Simulation summary

compound	space group	method	elastic-constant Debye temperature TD [K]	expt.
Pb8S3SeTe4	R-3m, no. 166	DFT (PBEsol)	200.6	-
ZnCd3Te3Se	R3m, no. 160	DFT (PBEsol)	178.4	-
YRhC2	Amm2	DFT (PBEsol)	478.2	-
Al2Si2O7	C2/m, no. 12	MACE-MPA-0 (machine-learned potential)	667.4	-
NaLiV2S4	P-3m1, no. 164	DFT (PBEsol)	538.9	-
silver indium ditelluride	R3m, no. 160	vdW-DF-cx	121.2	AgInTe2 (I-42d): Debye temperature 156 K (calorimetric, low-temperature heat capacity)
Ca2SnSe4	Pbam	SevenNet-0 (machine-learned potential)	202.1	-
GaAlWO6	P-31c	DFT (PBEsol)	583.7	-
HfSnSe2Te2	C2/m, no. 12	rVV10	161.5	-
Mg2Zn3O5	Cm, no. 8	DFT (PBEsol)	444.1	-
SrMo2O4	I4_1/amd, no. 141	DFT (PBEsol)	350.6	-
Sc2AsSe	P4/mmm, no. 123	DFT-LDA	425.0	-
MoNiGa	I4mm	DFT (PBEsol)	401.6	-
PtCu	P4/nmm, no. 129	DFT (PBEsol)	303.3	PtCu (R-3m): Debye temperature 313.6 K (calorimetric, specific heat below 30 K)
Rb2ZnO2	I4/mmm, no. 139	DFT (PBEsol)	208.2	-
RbIrS2	P-3m1, no. 164	DFT (PBEsol)	296.9	-
Al4TiSnO10	Amm2	DFT (PBEsol)	694.4	-
TiRhAl2	P-6m2, no. 187	DFT-LDA	490.8	-
KAlSbH	R3m	WC	257.1	-
Mg5NiO6	C2/m, no. 12	DFT (PBEsol)	843.5	-
PdAuCu2	R3m, no. 160	DFT (PBEsol)	278.9	-
CuAu-ordered copper indium disulfide	P-4m2, no. 115	PET-OMAD-S (machine-learned potential)	268.2	CuInS2 (I-42d): Debye temperature 273 K (calorimetric, low-temperature heat capacity)
MgRuCuSi	F-43m, no. 216	DFT (PBEsol)	340.7	-
SrCu3S3O	Pm, no. 6	MACE-MPA-0 (machine-learned potential)	234.0	-
CsNaLiLaI6	R3, no. 146	DFT (PBEsol)	97.25	-
RbGeP	R3m, no. 160	DFT (PBEsol)	281.6	-
LaZn3	Pmmn, no. 59	DFT (PBEsol)	241.9	-
CaCdAl8O14	C2, no. 5	PBE0	562.0	-
RbNaSn2Cl6	R3	DFT (PBEsol)	93.58	-
wurtzite AlN	P63mc	DFT (PBEsol)	915.8	Debye temperature 1150 K (298 K)
BaSnO3	Cmcm	DFT (PBEsol)	418.5	BaSnO3 (cubic, Pm-3m): Debye temperature 497 K (single crystal, calorimetric)
V2Fe	Fddd, no. 70	r2SCAN meta-GGA	477.1	-